NaCrP2S6 (space group P2_1/c) by r²SCAN → compression modulus 17 GPa
K2PtO2 (space group Immm) by r²SCAN → compression modulus 63 GPa
Li2ZnSiSe4 (space group I-42m) by r2SCAN+rVV10 → compression modulus 44 GPa
Al2GeO4(OH)2 (space group C2/c) by r²SCAN → compression modulus 129 GPa
SrReN3 (space group P21/c) by r2SCAN+rVV10 → compression modulus 56 GPa
Er4O4S3 (space group Amm2) by r2SCAN+rVV10 → compression modulus 113 GPa
GaTe (space group R3m) by r2SCAN+D4 → compression modulus 24 GPa [expt.: GaTe (C2/m): bulk modulus = 30 GPa (lattice constants under pressure)]
Cu2Ni3Se8 (space group R-3m) by r²SCAN → compression modulus 79 GPa
Y4Bi3Te (space group I4/mmm) by PBEsol → compression modulus 62 GPa
NbIn (space group P4/mmm) by r²SCAN → compression modulus 137 GPa
Ti2Cu (space group I4/mmm) by r²SCAN → compression modulus 134 GPa
Zr3WN6 (space group Ia-3) by r²SCAN → compression modulus 235 GPa